Simulation summary

| formula | space group | case | measured | functional | remark | result |
|---|---|---|---|---|---|---|
| HfZrO4 | C2/m | sheet, 1 layer | - | HSE06@PBE | - | theoretical bandgap 6.43 eV |
| HfSnSi2O8 | I-4m2 | Al(Sn), 1 in 4 | - | PBE | doubtful: the moment doesn't fit the electron count, so bands are partly filled on this k-mesh | theoretical largest spacing between adjacent energy levels near the Fermi level 2.692 eV; theoretical energy of the lowest unoccupied state relative to the highest occupied state 0.000 eV |
| zinc-blende SiGe | - | - | - | r²SCAN | - | cell volume per atom 21.3 Å3/atom |
| CrReO4 | P-43m | - | - | PBEsol | - | G_Hill 15.92 GPa; E_VRH 45.25 GPa; elastic stiffness coefficient c11 110.5 GPa; elastic stiffness coefficient c12 89.13 GPa; elastic stiffness coefficient c44 20.80 GPa; Poisson's ratio (Hill) 0.422 |
| MnFeCo3Ni3 | P4mm | Ir substituting for Co (next to 4 Co, 4 Mn and 4 Ni), 8.33% Ir | - | PBE | - | near-Fermi-level density of states (DOS, window half-width ≈ 0.4 eV) 1.098 states/eV per atom; spin polarisation in the vicinity of the Fermi level -10.55 %; M_tot per cell 43.89 μB; largest local spin magnetic moment μ_spin 2.663 μB |
| Bi2Sb2Se3Te3 | - | isolated sheet | - | HSE06@PBE | - | theoretical largest spacing between adjacent energy levels near the Fermi level 0.768 eV; theoretical energy of the lowest unoccupied state relative to the highest occupied state 0.768 eV |
| TiZrCN | R3m | P(C), 1 in 7 | - | PBEsol | - | ΔE_sub 0.88 eV |
| MgSnN2 | R3m | (11-20) face, 3.4 Å film | bulk MgSnN2 (alloy, Fm-3m): band gap 2.3 eV | HSE06 | - | theoretical min. direct gap 2.398 eV |